At the r²SCAN level, a neutral Mo vacancy in A15 Mo3Si (Pm-3n) (32-atom cell, Si-rich) (remark: doubtful: it includes the strain energy of another functional's geometry) shows an E_f of 1.66 eV.
According to r2SCAN+rVV10, BiS3Sb (Cm, monoclinic) has a volume of 25.7 Å³/atom.
According to PBE+D3(BJ), a neutral H interstitial in Mg3Zn5O8 (Pm) (32-atom cell) has a calculated largest Eg near the Fermi energy of 1.375 eV and a calculated energy gap between occupied and unoccupied states of 0.000 eV.
According to GGA-PBE, AsCa4I2P (C2/m, monoclinic) has a calculated bandgap of 1.55 eV.
According to r²SCAN, Ge6VW2 (C2/m, monoclinic) has an electronic density of states near the Fermi level (within about 0.4 eV) of 0.315 states/eV per atom.
According to SevenNet-0 (machine-learned potential), Hf2NbZr3Zn6 (Cmm2) has a bulk elastic modulus of 72 GPa.
At the PET-OMat-S (machine-learned potential) level, As4FeNi (11-20) (R-3m, rhombohedral) (6.1 Å thin film) shows a γ_surf of 0.58 J/m2.
According to MACE-MPA-0 (machine-learned potential), a nanosheet of SSbScTe2 (R3m, rhombohedral) (1 ML) (remark: doubtful: it includes the strain energy of another functional's geometry) has a ΔEf of -0.76 eV per atom.
At the PBEsol+D3(BJ) level, hexagonal gallium phosphide (11-20) (3.9 Å thin film) shows an electron affinity χ of 3.93 eV. Measurements on GaP (cubic, F-43m) find an electron affinity of 3.8 eV.
According to GGA-PBE, NaLiCu2TiSe4 (P-42m) (remark: doubtful: the cell and its end members may not have kept one structure) has an enthalpy of mixing ΔH_mix from the P-43m end members NaCu3TiSe4 and NaLi3TiSe4 of -10.75 meV/atom.
According to r²SCAN, C5Si4Ta (P3m1, trigonal) (remark: doubtful: the average over energy may be far from the value at the Fermi level itself, and can even change the other way) has an electronic density of states near the Fermi level (within about 0.4 eV) of 0.164 states/eV per atom.
According to GGA-PBEsol, CuZn (11-20) (R-3m, rhombohedral) (3.9 Å thin film) has an electronic density of states near the Fermi level (within about 0.2 eV) of 0.423 states/eV per atom.
At the GGA-PBE level, CsCl-type MoTa (110) (4.5 Å thin film) (remark: doubtful: it includes the strain energy of another functional's geometry) shows a γ_surf of 2.73 J/m2.
At the MS2 level, Ta4CrW3N8 (P3m1) shows a total magnetic moment per atom of 0.15 μB/atom.
At the GGA-PBEsol level, chromium tetraboride (110) (Immm, orthorhombic) (4.9 Å thin film) (remark: doubtful) shows a work function Φ of 5.28 eV.
At the r²SCAN level, the (010) surface of WTiO4 (Cmmm) (10.3 Å film) shows a calculated bandgap of 0.00 eV.
According to GGA-PBEsol, a neutral P vacancy (V_P) (3-fold site) in MoNiP (P-62m, hexagonal) (27-site supercell) has an average outward displacement of the defect's nearest neighbors of 0.003 Å and a largest displacement of a host atom of 0.091 Å.
At the GGA-PBEsol level, a neutral Te vacancy (V_Te) (site 2 of 2) in SSe3Te2Zn6 (P3m1, trigonal) (36-site supercell) shows a calculated largest Eg near the Fermi energy of 0.568 eV and a calculated energy gap between occupied and unoccupied states of 0.568 eV.
According to r²SCAN, O4RuTi (100) (P-42_1m, tetragonal) (4.6 Å thin film) has a γ_surf of 1.46 J/m2.
According to GGA-PBEsol, B4Ta3 (010) (Immm, orthorhombic) (6.5 Å thin film) has an electronic density of states near the Fermi level (within about 0.2 eV) of 0.513 states/eV per atom.
According to GGA-PBEsol, gallium arsenide (110) (12.2 Å thin film) has an ionization potential (IP) of 4.87 eV. As measured, it has an ionisation energy of 5.56 eV ((110) face).
At the r²SCAN level, the (110) surface of tiemannite (mercury selenide) (13.0 Å thin film) shows an ionization potential (IP) of 5.50 eV. As measured, HgSe (F-43m) has an ionisation energy of 5.8 eV (photoelectric threshold).
According to r²SCAN, a sheet of SnPtS4 (C2/m) (1 layer) has an ionization potential (IP) of 6.40 eV.
According to GGA-PBE, In3Sn2 (110) (C2/m, monoclinic) (9.2 Å thin film) has a γ_surf of 0.31 J/m2.